| Compound | Symmetry | Case | Functional | Remark | Result | observed |
|---|---|---|---|---|---|---|
| SnGe3C6 | Imm2 | - | AM05 | - | density of states within about 0.2 eV of the Fermi energy 0.133 states/eV per atom | - |
| PbSnHgSe3 | P2_1/m | - | HSE06 | - | a 8.792 Å; lattice parameter b 4.263 Å; unit-cell parameter c 9.803 Å; density 6.920 g/cm^3; ⟨dNN⟩ 2.725 Å; interaxial angle β in the conventional cell 94.26 ° | - |
| B6P2AsSb3 | P3m1 | - | r2SCAN0 | - | calculated Eg 1.5 eV | - |
| CrF6 (chromium(VI) fluoride) | R-3 | ε_biax = +1.5% in the (11-20) plane | HSE06 | - | calculated Eg 3.4 eV | - |
| MoCl6 | P-31m | - | evGW0@r2SCAN | - | calculated Eg 2.9 eV | - |
| Ir3Au | R-3m | - | r2SCAN | - | density of states within about 0.2 eV of the Fermi energy 0.888 states/eV per atom; average electron speed at the Fermi level 5.423 10⁵ m/s; relative energy E_rel (reference: I4/mmm structure) -169.8 meV atom⁻¹ | - |
| FeCoPd4Cu10 | C2/m | lattice fixed to that of FeCoPd4Ni10 | HSE12s | - | density of states within about 0.4 eV of the Fermi energy 0.233 states/eV per atom; spin polarization near the Fermi level -13.70 %; maximum local spin moment 3.547 μ_B | - |
| LaZrNbO6 | P-31c | - | PBEsol | doubtful | electron band mass 2.51 mₑ | - |
| ZrSiC2 | P-4m2 | - | HSE06 | - | lowest Γ-point phonon frequency excluding acoustic modes (imaginary reported as negative) 240.1 cm-1 | - |
| GdCu2 | Imma | ε_biax = +3% in the (001) plane | SevenNet-l3i5 (machine-learned potential) | - | mean atomic volume 19 Å³/atom | - |
| Ag6SbPS6 | R3 | - | PBEsol | - | electron band mass 0.40 mₑ | - |
| CuZnScSe3 | Cm | - | MACE-MPA-0 (machine-learned potential) | - | bulk modulus B 49 GPa | - |
| Sc4RuAg3 | P4/mmm | - | r2SCAN | - | density of states within about 0.2 eV of the Fermi energy 0.678 states/eV per atom; G_Hill 38.08 GPa; Hill Young's modulus EH 101.3 GPa; C11 158.7 GPa; C12 66.83 GPa; C13 82.14 GPa | - |
| Ta5Fe4Cu | P4/mmm | - | PET-OMat-S (machine-learned potential) | - | G_Hill 53.22 GPa; Hill Young's modulus EH 146.3 GPa; C11 252.1 GPa; C12 165.6 GPa; C13 166.8 GPa; C33 247.8 GPa | - |
| XeC2O4F2 | C2/m | ε_biax = -3% in the (100) plane | rVV10 | - | a 6.484 Å; lattice parameter b 9.736 Å; unit-cell parameter c 4.670 Å; density 2.904 g/cm^3; ⟨dNN⟩ 1.467 Å; distance from xenon to the closest atom in its first coordination shell 2.057 Å | - |
| BaBi2HfO6 | R3 | - | HSE06 | - | formation energy per atom -2.2 eV atom⁻¹ | - |
| InAl4PAs4 | R3m | - | r2SCAN | - | mean atomic volume 23 Å³/atom | - |
| CuMnO2 | P-1 | +1% uniaxial strain along [100] | HSE06 | - | magnetic moment per atom 0.0 Bohr magnetons per atom | - |
| LaIrC2 | P41 | - | PET-OMat-S (machine-learned potential) | - | lowest Γ-point phonon frequency excluding acoustic modes (imaginary reported as negative) 40.49 cm-1 | - |
| InGeSb | Cm | lattice fixed to that of InSnSb | LDA | - | density of states within about 0.4 eV of the Fermi energy 0.495 states/eV per atom | - |
| TaV2Ni6Hg3 | Cmmm | - | HISS+SOC | - | calculated Eg 0.0 eV | - |
| Zn3Pb5Se4Te4 | Cm | lattice fixed to that of Zn3Hg5Se4Te4 | r2SCAN | - | photon energy at which the absorption coefficient reaches 10 μm⁻¹ 1.307 eV; reflectance at 589 nm 41.68 %; optical constant n at 589 nm 4.197; extinction coefficient κ (λ = 589 nm) 1.333; optical constant n at 193 nm 1.313; extinction coefficient κ (λ = 193 nm) 1.949 | - |
| Cr3Si-type Mo3Sn | - | - | WC | - | calculated Eg 0.0 eV | - |
| CuCN2 (copper(II) cyanamide) | R-3m | - | r2SCAN | - | mean atomic volume 10 Å³/atom | CuCN2 (Cmcm): volume 10.86 Å³/atom (diffraction) |
| CsCoS2 | Immm | ε_biax = -0.75% in the (100) plane | PBEsol | - | calculated Eg 0.0 eV | - |
| CsRb3S2 | P-4m2 | - | optB88-vdW | - | electron band mass 0.33 mₑ | - |
| C10H2CuF12O4 | P-1 | external pressure of 3 GPa | rVV10 | - | maximum local spin moment 0.592 μ_B | - |
| CuC2N3 | Cmcm | - | HSE06+D3 | - | distance from copper to the furthest atom in its first coordination sphere 1.809 Å | - |
| Sc4Hf2TlIn | P4/mmm | +1.5% biaxial strain in the (001) plane, other dimensions held | HSE06 | - | calculated Eg 0.0 eV | - |
| Sr2ScNbO6 | C2/m | - | PBEsol | - | electron band mass 0.70 mₑ | - |
| Al6AsSb5 | Pmm2 | - | r2SCAN | - | harmonic mean of the directional hole effective masses 0.293 mₑ; G_Hill 34.11 GPa; Hill Young's modulus EH 85.68 GPa; polycrystalline Poisson's ratio ν (Hill average) 0.256; empirical Vickers hardness estimate 5.151 GPa | - |
| SiF4 (silicon(IV) fluoride) | C2/c | - | r2SCAN+D3(BJ) | doubtful | mean atomic volume 14 Å³/atom | SiF4 (I-43m): volume 15.83 Å³/atom (diffraction) |